First-principles data

Within PBE, Zr2Co2PSb (space group R3m) (at 1.5 GPa) is found to have a change in cell volume of -0.990 %.
Within LDA, In2GaAlN4 (space group #160) is found to have a calculated energy band gap of 0.54 eV.
Within PET-OMat-S (machine-learned potential), TaVN2 (space group #156) is found to have a ΔE_f of -0.84 eV/atom.
MnP-type NiSi ((001) biaxial strain, ε_∥ = +1.6%, ε_⊥ = 0) was studied in PET-OMat-S (machine-learned potential) (remark: doubtful: it relaxed to a cell whose proportions differ from the given one's by over 8%), where its ΔE vs. the undeformed cell equals 7.127 meV atom⁻¹ and its average in-plane stress (tensile positive) equals 5.559 GPa.
Within optB88-vdW, PbSnCTe (space group #160) is found to have an average electron speed at the Fermi level of 3.227 10⁵ m/s.
Ca2Sc2CAs2 (space group #187) (+3.6% strain along [0001], no Poisson relaxation) was studied in PET-MAD-S 1.6 (machine-learned potential), where its minimum optical phonon frequency ω_min at the Γ point (imaginary modes negative) equals 67.90 1/cm.
Pd3Ni3GeSi2 (space group #174) was studied in SevenNet-0 (machine-learned potential), where its volume per atom equals 13.1 Å^3/atom.
Ca3WO6 (space group #148) (ε_biax = +1% in the (0001) plane) was studied in CHGNet 0.3.0 (machine-learned potential), where its ΔE vs. the undeformed cell equals 1.105 meV atom⁻¹ and its average in-plane stress (tensile positive) equals 1.231 GPa.
Within PET-OMAD-S (machine-learned potential), SnCd3Se2Te2 (space group C2/m) (remark: without LO-TO splitting) is found to have a top zone-centre optical mode of 143 1/cm.
Within PBEsol, rhombohedral GeTe ((0001) biaxial strain, ε_∥ = +2%, ε_⊥ = 0) is found to have a minimum optical phonon frequency ω_min at the Γ point (imaginary modes negative) of 58.18 1/cm.
Within PBEsol, RhCd2 (space group #123) (ε_biax = +1.6% in the (001) plane) is found to have a minimum optical phonon frequency ω_min at the Γ point (imaginary modes negative) of 79.55 1/cm.
Within PET-OMat-S+D3(BJ) (machine-learned potential), NaNbO3 (space group #33) (ε_biax = +3% in the (001) plane) is found to have a ΔE vs. the undeformed cell of 10.69 meV atom⁻¹ and an average in-plane stress (tensile positive) of 4.703 GPa.
Ti8CN7 (space group Cmmm) (+3% biaxial strain in the (001) plane, other dimensions held) was studied in PBEsol, where its D(E) averaged from about 0.4 eV below to about 0.4 eV above E_F equals 0.424 states/eV per atom.
NaLiTa2S6 (space group R3) was studied in PBE, where its minimum optical phonon frequency ω_min at the Γ point (imaginary modes negative) equals 62.61 1/cm.
Within r2SCAN, Pb2MoO5 (space group C2/m) is found to have an a-axis lattice constant of 14.26 Å, a cell parameter along the b axis of 5.818 Å, a length of lattice vector c of 7.358 Å, a D_calc of 7.006 g cm⁻³, an average nearest-neighbor distance ⟨d_NN⟩ of 1.972 Å and an angle β between the conventional lattice vectors a and c of 113.5 degrees. Experimentally, it has a = 14.222, b = 5.785, c = 7.326 Å (single crystal, single-crystal X-ray diffraction, on the paper's own axes) and a density of 7.1 g/cm³ (single crystal).
CrO (space group #131) (ε_biax = -0.8% in the (001) plane) was studied in SCAN, where its largest on-site spin moment equals 3.342 μB, its ΔE vs. the undeformed cell equals 1.068 meV atom⁻¹ and its average in-plane stress (tensile positive) equals -1.540 GPa.
Re3SnS6Se2 (space group #6) was studied in PBE+D3(BJ), where its mean Re-site bond distance (CN = 6) equals 2.440 Å.
SnPbGe2 (space group #156) was studied in PBE, where its D_calc equals 6.180 g cm⁻³, its average nearest-neighbor distance ⟨d_NN⟩ equals 2.723 Å, its a-axis lattice constant equals 4.461 Å, its length of lattice vector c equals 7.347 Å and its mean Pb-site bond distance (CN = 4) equals 2.763 Å.
Within rigid-ion Morse (force field), BaSrZr2O6 (space group #65) is found to have a volume per atom of 14.6 Å^3/atom.
Within PBEsol, InGaP2 (space group P3m1) is found to have a calculated minimum direct band gap of 0.606 eV. As measured, InGaP2 (alloy, F-43m) has a band gap of 1.9 eV (295 K).
Ta3Ru3P2 (space group #6) was studied in PBEsol, where its volume per atom equals 15.0 Å^3/atom.
HfTa (space group #141) was studied in r2SCAN (remark: doubtful: it includes the strain energy of another functional's geometry), where its ΔE_f equals 0.18 eV/atom.
GeSi5N8 (space group #82) (ε_biax = -1.5% in the (001) plane) was studied in PBE, where its volume per atom equals 9.9 Å^3/atom.
GeSi3C3Sn (space group Cm) was studied in r2SCAN (remark: doubtful: the gap is so narrow that the bands may be crossed or inverted), where its calculated minimum direct band gap equals 0.304 eV.
zincblende GaN (space group #216) (P = 4 GPa) was studied in HSE06@PBE, where its calculated energy band gap equals 2.92 eV. Experiment gives GaN (zincblende, F-43m) at ambient pressure a band gap of 3.27 eV (direct).
Within MACE-MPA-0 (machine-learned potential), FeMn2Ni3 (space group #99) is found to have a minimum optical phonon frequency ω_min at the Γ point (imaginary modes negative) of 99.83 1/cm.
Within RPBE, HgZn7Te8 (space group #6) is found to have a volume per atom of 32.5 Å^3/atom.
Within EAM (force field), FePt2Cu (space group Pmmm) (-2% uniaxial strain along [010]) is found to have a volume per atom of 12.8 Å^3/atom.
Mg4ZrTiO8 (space group #12) (uniaxially strained by +1.5% along [001]) was studied in PBEsol, where its d_max from O to its first coordination shell equals 2.114 Å and its average strain perpendicular to the loading direction equals -0.429 %.
Within PET-MAD-S 1.6 (machine-learned potential), In2NAs (space group #115) is found to have a B_0 of 86 GPa.
Within LDA, BAlSbAs (space group #6) (Pm-type order, 50% pairs of dissimilar atoms) is found to have a calculated energy band gap of 0.00 eV.
Mg3ZnO4 (space group Pmmm) was studied in LAK, where its volume per atom equals 9.5 Å^3/atom.